Simulation summary

When AuCu3B4Se8 (P-4) is calculated with HISS, the calculated bandgap energy Eg from HISS is 2.82 eV.

We ran HISS on orthorhombic InS and found that its calculated bandgap energy Eg from HISS is 2.15 eV and its calculated HISS minimum direct gap minus fundamental gap is 0.64 eV. In experiments on it, the band gap is 2.11 eV (orthorhombic, single crystal, 10 K, optical absorption).